Compound  Space group  System  Theory  Remark  Result  lab value
andalusite (Al2SiO5)  -  -  HSE  -  E (HSE06) 241 GPa; shear modulus calculated with the HSE06 hybrid functional 97 GPa; K_HSE06 157 GPa; specific modulus 76.5 GPa cm³/g  shear modulus 100.4 GPa (andalusite, single crystal, Voigt average of single-crystal stiffnesses, Brillouin scattering), bulk modulus 144.2 GPa (single crystal, single-crystal X-ray diffraction to 9.8 GPa); Al2SiO5 (sillimanite, Pnma): Young's modulus 235.9 GPa
Ti4OsCu  Cmmm  -  HSE06+D3  -  ΔH_f -0.3 eV atom⁻¹  -
monoclinic InMo2O6  C2/m  -  r²SCAN  -  V/N 12 Å3/atom  -
CoTe2  Pa-3  -  r²SCAN  -  density 8.05 g/cm^3; energy above the lowest-energy combination of other phases 22 meV atom⁻¹; cohesive energy 3.23 eV atom⁻¹; DOS at the Fermi level 0.27 per eV per atom  CoTe2 (marcasite, Pnnm): density 8 g/cm³ (from X-ray cell), cohesive energy 3.1 eV per atom (atomization enthalpy at 298 K, emf cell)
orthorhombic Ho4Ga2AlSi2  Cmcm  -  r²SCAN  4f moments left out; the magnetic order is undecided  maximum local magnetic moment 0.11 Bohr magnetons; μ_0M_s 0.02 T; abs(P(E_F)) 27 %  -
orthorhombic BaZnSbTe4  Pccm  -  r²SCAN  -  V/N 39 Å3/atom  -
BeAlAsTe  P3m1  -  HSE  -  calculated minimum vertical gap between the valence and conduction bands 2.56 eV  -
orthorhombic SrMnGeO5  P212121  -  r²SCAN+U  -  ΔH_f -2.1 eV atom⁻¹  -
tetragonal Th2COTe  I-4m2  -  r²SCAN  -  ΔH_f -2.0 eV atom⁻¹  -
hexagonal Pd3Au5  P-6m2  -  r²SCAN  -  density 16.36 g/cm^3; energy above the lowest-energy combination of other phases 41 meV atom⁻¹; cohesive energy 3.74 eV atom⁻¹; DOS at the Fermi level 0.40 per eV per atom  -
orthorhombic Ga3Br5  Pmmn  -  r²SCAN+rVV10  -  V/N 31 Å3/atom  -
monoclinic CuTiSbS4  P21/m  -  r²SCAN+rVV10  -  ΔH_f -0.8 eV atom⁻¹  -
trigonal SrAl3Ge2  P-3m1  -  r²SCAN  -  V/N 21 Å3/atom  -
monoclinic Tl6Mg5PdO16  P2/m  light: lamp, lifetime: 1, gap: HSE06, bands: semilocal  a photovoltaic cell's simulation (drift-diffusion, with HSE06's gap and AMSET on r²SCAN's bands)  -  photovoltaic efficiency η under lamplight 7.7 %; PV cell open circuit voltage under lamp irradiation 0.77 V; I_sc per watt of incident lamp light 139 mA/W; FF under lamp light 72 %  -
GeO  P21/c  -  r²SCAN+rVV10  -  total magnetic moment per atom 0.0 Bohr magnetons per atom  -
Y2MgRuO6  P21/c  -  r²SCAN  -  total magnetic moment per atom 0.0 Bohr magnetons per atom  -
monoclinic RuRe2O6  P21/c  -  r²SCAN  -  V/N 11 Å3/atom  -
tetragonal CuPdO2  I41/amd  -  r²SCAN+U  -  density 7.18 g/cm^3; energy above the lowest-energy combination of other phases 37 meV atom⁻¹  -
cubic NaBaGeTaO6  F-43m  -  r²SCAN  -  modulus of elasticity in shear 120 GPa; elastic modulus (E) 299 GPa  -
AlNbO3  P-6m2  -  r²SCAN  -  ΔH_f -2.9 eV atom⁻¹  -
monoclinic InC  C2/m  -  r²SCAN  -  calculated bandgap energy 0.0 eV  -
SrRu2O4  P21/m  -  r²SCAN  -  V/N 13 Å3/atom  -
orthorhombic YPtGaO5  Pbam  -  r²SCAN+U  -  density 7.78 g/cm^3  -
triclinic Y3TiO6  P1  -  r²SCAN+U  -  V/N 14 Å3/atom  -